{"formula": "Sr2VTcO6", "sg": "I4/m", "xc": "r2SCAN+U", "volume [Å³ per atom]": 12}
{"formula": "YAgSe2", "sg": "P2_12_12_1", "xc": "r2SCAN", "volume [Å³ per atom]": 25}
{"formula": "Sr2NiIrO6", "sg": "C2/m", "xc": "r2SCAN", "volume [Å³ per atom]": 12}
{"formula": "CaMgP2Se6", "sg": "P-31c", "xc": "HSEsol", "volume [Å³ per atom]": 26}
{"formula": "CaV2O4S", "sg": "P-1", "xc": "r2SCAN", "volume [Å³ per atom]": 14}
{"formula": "half-Heusler YPdBi", "sg": "F-43m", "xc": "PBE", "volume [Å³ per atom]": 25}
{"formula": "TiTaN2", "sg": "P6_3/mmc", "case": "no spin", "xc": "r2SCAN", "volume [Å³ per atom]": 10}
{"formula": "NaGaH3", "sg": "P-3", "xc": "r2SCAN", "volume [Å³ per atom]": 15}
{"formula": "Gd7Pt6Bi7", "sg": "R3", "xc": "r2SCAN", "volume [Å³ per atom]": 26}
{"formula": "S2O7I6Cl4", "sg": "P1", "xc": "r2SCAN+D4", "volume [Å³ per atom]": 28}
{"formula": "Li2MnOS", "sg": "Imma", "xc": "r2SCAN", "volume [Å³ per atom]": 12}
{"formula": "CrIrO4", "sg": "Cmmm", "xc": "r2SCAN+U", "volume [Å³ per atom]": 10}
{"formula": "HgSO4 (mercury(II) sulfate)", "sg": "Cmcm", "measured": "HgSO4 (Pmn21): volume = 12.65 Å³/atom (diffraction)", "xc": "r2SCANh", "volume [Å³ per atom]": 14}
{"formula": "Ce2RhPt4Si3", "sg": "P4/nmm", "xc": "r2SCAN", "volume [Å³ per atom]": 18}
{"formula": "Zr2BiTe", "sg": "P-6m2", "xc": "r2SCAN", "volume [Å³ per atom]": 25}
{"formula": "Li3Fe2V3O8", "sg": "C2/m", "xc": "r2SCAN+U", "volume [Å³ per atom]": 9}
{"formula": "MgNi6Si6", "sg": "P6/mmm", "xc": "r2SCAN", "volume [Å³ per atom]": 12}
{"formula": "Rh2Sn", "sg": "P6_3/mmc", "measured": "Rh2Sn (Pnma): volume = 15.94 Å³/atom (diffraction)", "xc": "r2SCAN", "volume [Å³ per atom]": 16}
{"formula": "LiAlS2 (lithium aluminum disulfide)", "sg": "I-42d", "xc": "PBE0", "volume [Å³ per atom]": 20}
{"formula": "PbLa3Te3", "sg": "C2", "xc": "r2SCAN+rVV10", "volume [Å³ per atom]": 33}
{"formula": "TcF4 (technetium(IV) fluoride)", "sg": "Fdd2", "xc": "r2SCAN", "volume [Å³ per atom]": 13}
{"formula": "RbBi2F7", "sg": "Cm", "xc": "r2SCAN+rVV10", "volume [Å³ per atom]": 17}
{"formula": "La3Y4Th4", "sg": "I4/mmm", "xc": "r2SCAN", "volume [Å³ per atom]": 34}
{"formula": "Rb2FeF7", "sg": "I4/mmm", "xc": "r2SCAN+U", "volume [Å³ per atom]": 16}